First-principles data

MS-B86bl gives Pt2Nd [Fd-3m] a formation energy from the elements of -1.0 eV per atom. In the lab, it shows a formation enthalpy of -293.8 kJ/mol, or -1.015 eV/atom (powder, direct synthesis calorimetry).
BEEF-vdW gives SbTe2 [C2/m] a formation energy from the elements of -0.1 eV per atom.
DFT (PBEsol) predicts that NiYSe [Amm2] has a formation energy from the elements of -1.1 eV per atom.
MACE-MPA-0 (machine-learned potential) gives Ru2CaS6 [P-31m] a formation energy from the elements of -0.5 eV per atom.
hybrid DFT (HSE06) predicts that Au2KCs3P2 [Pm] has a formation energy from the elements of -0.5 eV per atom.
DFT (r2SCAN) gives Ti6Hf3CN2 [C2/m] a formation energy from the elements of -0.9 eV per atom.
r²SCAN+D3(BJ)-ATM predicts that AuLa2LiO2Se2 [P-4m2] has a formation energy from the elements of -2.4 eV per atom.
r²SCAN+rVV10 gives Cd2Zn4Se3Te3 [P3m1] a formation energy from the elements of -0.6 eV per atom.
DFT-LDA gives AlRh2Nb [Fm-3m] a formation energy from the elements of -0.6 eV per atom.
DFT (PBEsol) gives SnAg4Sb [P4/mmm] a formation energy from the elements of 0.0 eV per atom.
PET-OMAD-S (machine-learned potential) predicts that GaIn2BSbP3 [Pmm2] has a formation energy from the elements of -0.1 eV per atom.
hybrid DFT (HSE06) predicts that Rh2TaB4 [Immm] has a formation energy from the elements of -0.7 eV per atom.